Simulation summary

Within r²SCAN, WGe2 (Pnma) is found to have a density of 11.58 g/cm³, an energy above competing phases of 71 meV/atom, a cohesive energy of 5.17 eV/atom and a states at Fermi level of 0.11 per eV per atom. Measurements on WGe2 (MoSi2 type, I4/mmm) find a density of 12.1 g/cm³ (X-ray density, Ge-rich limit of homogeneity range, X-ray powder diffraction).

Within r²SCAN, CsLuF4 (Cmcm) is found to have a volume of 21.3 Å³/atom.

ZnTiN₂ (P4̄m2) was studied in HSE, where its theoretical least direct gap equals 4.02 eV.

Sc₃BSb (Pm3̄m) was studied in r²SCAN, where its phonon-limited resistivity at 300 K equals 37.1 μΩ cm.

Within GGA-PBEsol, rock-salt SnSb (Fm-3m) is found to have a phonon-limited resistivity at 300 K of 9.1 μΩ cm. When SnSb (alloy, R-3m) is measured, the resistivity is 28 μΩ cm (295 K, four-probe).

AgScCr2O8·2H2O (P-1) was studied in r2SCAN+rVV10, where its volume equals 10.9 Å³/atom. In experiments on AgScCr2O8·2H2O (P-1), the volume is 11.36 Å³/atom (diffraction).

Within r2SCAN+U, Ni₄CoO₅ (I4/m) is found to have a volume of 9.2 Å³/atom.

Within r²SCAN, CaFe2Si2 (I4/mmm) is found to have a volume of 15.6 Å³/atom.

K₄Ag₂O (I4/mmm) was studied in r2SCAN+rVV10, where its density equals 2.80 g/cm³, its energy above competing phases equals 143 meV/atom and its cohesive energy equals 2.22 eV/atom.

TiCoSi (P6̄2m) was studied in r²SCAN, where its net moment equals 0.00 μB/atom.

Within r2SCAN+rVV10, Rb₂MgH₄ (Pnma) is found to have an energy of formation of -0.32 eV/atom.

CaHgPb₂ (P4/mmm) was studied in r²SCAN, where its energy of formation equals -0.38 eV/atom.

Within HSE, Ba₂YAsO₆ (Fm3̄m) is found to have a theoretical band gap of 5.37 eV.

MgCuIn (F-43m) was studied in r²SCAN, where its net moment equals 0.00 μB/atom.

AuPbSb (P63/mmc) was studied in GGA-PBEsol, where its energy of formation equals -0.03 eV/atom.

NaLi₂Ir (Fm3̄m) was studied in LDA, where its volume equals 14.2 Å³/atom.